| formula | space group | system | functional | remark | result | experimental value |
|---|---|---|---|---|---|---|
| Ta2YLaO8 | No. 5 | +0.75% (001) biaxial strain | r²SCAN | - | volume 13.1 Å³ per atom | - |
| Zr3HfC4 | No. 221 | - | LDA | doubtful: it includes the strain energy of another functional's geometry | formation energy -0.95 eV per atom | - |
| SnVS4 | No. 65 | - | MS2 | - | magnetic moment 0.18 μB per atom | - |
| anatase-type ZrO2 | - | -1.5% (001) biaxial strain | GW (G0W0@PBE) | - | theoretical smallest direct gap 6.080 eV | unstrained ZrO2 (monoclinic, P21/c): smallest direct gap = 5.3 eV (electron energy loss spectroscopy) |
| B2 FeCo | No. 221 | biaxially strained by -3.6% in the (001) plane, cell otherwise fixed | PET-OMat-S (machine-learned potential) | - | energy relative to the unstrained cell 25.65 meV/atom; mean in-plane stress, positive in tension -7.676 GPa | - |
| InSe | No. 186 | - | revTPSS | doubtful | mean Fermi velocity 4.628 10⁵ m/s | - |
| Al2Ga3Sb5 | No. 44 | - | PBEsol | - | density 5.010 g/cm³; mean distance to the nearest neighbour 2.652 Å; lattice constant a 4.346 Å; lattice constant b 21.70 Å; lattice constant c 6.128 Å; mean distance from the Sb site to its 4 nearest neighbours 2.658 Å | - |
| Al3RhRu5Ti3 | No. 99 | - | PET-OMat-S (machine-learned potential) | - | volume 14.1 Å³ per atom | - |
| NbZrSr2O6 | No. 123 | - | PBE | - | lattice constant a 4.117 Å; lattice constant c 8.241 Å; density 5.414 g/cm³; mean distance to the nearest neighbour 2.213 Å; shortest distance from Sr to its first shell of neighbours 2.895 Å; longest distance from Sr to its first shell of neighbours 2.929 Å | - |
| AlGaN2 | No. 26 | - | PET-OMat-S (machine-learned potential) | without LO-TO splitting | highest zone-center phonon 701 cm⁻¹ | - |
| Ir4GeSi3 | Pm | - | LAK | doubtful: it includes the strain energy of another functional's geometry | formation energy -0.60 eV per atom | - |
| Ge2Ga2Te5 | No. 164 | +2% (0001) biaxial strain | r2SCAN+rVV10 | - | mean in-plane stress, positive in tension 1.799 GPa | - |
| LiOH | R3m | -3% uniaxial strain along [0001] | r²SCAN | - | static dielectric constant 7.5 | - |
| Co3Pt2PdO6 | No. 12 | +1.2% (001) biaxial strain | PET-OMat-S (machine-learned potential) | - | energy relative to the unstrained cell 3.153 meV/atom; mean in-plane stress, positive in tension 3.907 GPa | - |
| PbAu2PSb | No. 38 | +4.5% (001) biaxial strain | PBE | - | lattice constant a 12.64 Å; lattice constant b 3.779 Å; lattice constant c 11.78 Å; density 8.906 g/cm³; mean distance to the nearest neighbour 2.555 Å; shortest distance from Sb to its first shell of neighbours 2.585 Å | - |
| Ni3PdGe4 | No. 11 | - | MACE-MPA-0 (machine-learned potential) | - | bulk modulus 120 GPa | - |
| GaIn2 | No. 189 | - | PBE | - | density of states within about 0.2 eV of the Fermi level 0.500 states/eV per atom | - |
| Fe2BiTiO6 | No. 146 | - | MACE-MPA-0 (machine-learned potential) | - | shear modulus (Hill average) 32.43 GPa; Young's modulus (Hill average) 89.46 GPa; elastic constant C11 200.9 GPa; elastic constant C12 105.0 GPa; elastic constant C13 88.05 GPa; elastic constant C33 160.1 GPa | - |
| wurtzite ZnS | P63mc | started as wurtzite | PBE | - | theoretical smallest direct gap 2.030 eV | band gap = 3.91 eV (2H, 2 K, gap at Gamma) |
| Mg2GeSiO6 | No. 146 | - | PBE | - | lowest optical phonon at the zone centre (negative if imaginary) 230.5 cm⁻¹ | - |
| CoSb6Te2 | No. 189 | at a pressure of 4 GPa | LDA | doubtful | density of states at the Fermi level 0.623 states/eV per atom | - |
| GaCuPt | No. 216 | - | PBEsol | - | formation energy -0.10 eV per atom | - |
| thortveitite-type Mn2P2O7 | C2/m | +0.5% biaxial strain in the (100) plane | SevenNet-0 (machine-learned potential) | - | energy relative to the unstrained cell 0.316 meV/atom; mean in-plane stress, positive in tension 0.849 GPa | - |
| AlInNAs | No. 156 | - | PBEsol | - | volume 18.6 Å³ per atom | - |
| Fe10Mo2Y | No. 71 | - | PBE | - | magnetic moment 1.40 μB per atom | Fe10Mo2Y (alloy, I4/mmm): saturation moment per atom = 0.9692 μB (5 K, magnetometry) |
| Zn2CdS3 | No. 44 | +1% (100) biaxial strain | PBE | - | lowest optical phonon at the zone centre (negative if imaginary) 62.59 cm⁻¹; mean electronic relative permittivity 6.079; long-wavelength refractive index (mean over directions) 2.466 | - |
| La4O4SSe | No. 10 | +2.4% (001) biaxial strain | PBEsol | - | longest distance from Se to its first shell of neighbours 3.133 Å; strain normal to the (001) plane -2.116 % | - |
| Ge3Si | No. 115 | uniaxially strained by -1% along [001] | rev-vdW-DF2 | - | energy relative to the unstrained cell 0.673 meV/atom; uniaxial stress, positive in tension -0.932 GPa | - |
| In3GaP2As2 | Amm2 | - | HSE06@PBE | - | theoretical smallest direct gap 0.790 eV | - |
| NbBr4 | C2/m | +4.5% biaxial strain in the (100) plane | r2SCAN+D3(BJ) | - | volume 30.0 Å³ per atom | unstrained NbBr4 (C2/m): volume = 28.93 Å³/atom (298 K, diffraction) |
| Pt2Co3Mn3 | No. 99 | -1% (001) biaxial strain | PBE | not the ground state | volume 13.2 Å³ per atom | - |
| Al2CS | No. 156 | - | GW (G0W0@PBE) | - | theoretical smallest direct gap 3.194 eV | - |